1. tetragonal Sr₂ZrSnO₆ (P4/mmm, tetragonal): DFT (PBEsol) average volume per atom 13.8 Å³ per atom
2. orthorhombic InAlSbAs (Pmn2₁, orthorhombic): r2SCAN meta-GGA average volume per atom 28.5 Å³ per atom
3. cubic barium metatitanate: PET-MAD-S 1.6 (machine-learned potential) average volume per atom 12.7 Å³ per atom; vs expt.: volume 12.86 Å³/atom (diffraction)
4. monoclinic IrMoO₅ (Pm, monoclinic): PET-MAD-S 1.6 (machine-learned potential) average volume per atom 12.9 Å³ per atom
5. orthorhombic Mg₂Zn₂SiGeO₈ (Imm2, orthorhombic): rigid-ion Morse (force field) average volume per atom 9.9 Å³ per atom
6. tetragonal ordered Hf₀.₂₅Zr₀.₇₅O₂ (I4̄2m, tetragonal): DFT (PBE) average volume per atom 11.5 Å³ per atom
7. monoclinic KH₂N: r2SCAN meta-GGA average volume per atom 13.1 Å³ per atom; vs expt.: volume 13.86 Å³/atom (diffraction)
8. monoclinic Tl₃AsSeS₂ (Cm, monoclinic): WC average volume per atom 26.3 Å³ per atom
9. hexagonal trilithium antimonide (P6₃/mmc, hexagonal): MACE-MPA-0+D3(BJ) (machine-learned potential) average volume per atom 18.2 Å³ per atom; vs expt.: volume 19.88 Å³/atom (diffraction)
10. cubic Li₂AuGa (F4̄3m, cubic): r2SCAN meta-GGA average volume per atom 14.7 Å³ per atom; vs expt.: volume 14.81 Å³/atom (diffraction)
11. Ta2NbC3 (Immm): DFT (PBE) average volume per atom 11.2 Å³ per atom
12. Ag3Pd (Pm-3m): MACE-MPA-0 (machine-learned potential) average volume per atom 17.2 Å³ per atom
13. orthorhombic MgHfTiO₅ (Amm2, orthorhombic): MACE-MPA-0+D3(BJ) (machine-learned potential) average volume per atom 12.4 Å³ per atom
14. TiAl2 (Cmmm): EAM (force field) average volume per atom 16.6 Å³ per atom; vs expt.: volume 16.09 Å³/atom (diffraction)
15. AgInS2 (Pna21): DFT (PBEsol) average volume per atom 23.9 Å³ per atom; vs expt.: volume 24.22 Å³/atom (diffraction)
16. CoPdSi2 (P21): DFT (PBE) average volume per atom 12.6 Å³ per atom